When Ga0.2In0.8N (alloy, P63mc) is measured, the band gap is 0.98 eV (film, 10 K, photoluminescence). When In4GaN5 (I4/m) is calculated with HSE06, the computed bandgap is 1.15 eV.
When Mo replacing Pd in trigonal hafnium palladium telluride (HfPd<sub>2</sub>Te<sub>6</sub>) (P-3m1) (1 of 8 replaced) is calculated with r2SCAN+D3(BJ), the electronic density of states near the Fermi level (within about 0.4 eV) is 0.431 states/eV per atom.
When B replacing C (site 4 of 4) in monoclinic ordered Ta<sub>0.875</sub>Nb<sub>0.125</sub>C (P2/m) (1 of 16 replaced) is calculated with PBEsol+DMFT, the max. long-lived d moment (PM state) is 0.032 μB and the largest equal-time local magnetic moment of any d shell is 1.658 μB.
When the (110) surface of Gd2AgZn (P4/mmm) (7.6 Å film) is calculated with HSE06, the computed bandgap is 0.00 eV.
We ran r2SCAN on As substituting for Sn in MgLaSn (P63/mmc) (1 in 12) and found that its a-axis length is 4.796 angstrom, its cell length c is 17.09 angstrom, its average distance from the dopant site to its 3 nearest neighbors is 2.746 angstrom and its relative variation of the volume per atom is -1.016 %.
When a neutral Mg antisite on the La site in tetragonal ordered Mg<sub>0.5</sub>Zn<sub>1.5</sub>LaAl<sub>2</sub> (P-4m2) (supercell of 30 atoms) is calculated with r2SCAN+SOC, the electronic density of states near the Fermi level (within about 0.4 eV) is 0.334 states/eV per atom.
We ran HSE06 on a neutral N-on-Al antisite (next to 4 P) in Ga2Al2NP3 (P3m1) (32-atom cell) and found that its computed gap between the highest occupied and lowest unoccupied levels is 0.000 eV.
When a (100) film of ZrNb2C2 (about 10 Å thick (on the ordered crystal's own axes), with Ge for the outermost C) is calculated with HSE06, the work function Φ is 4.54 eV.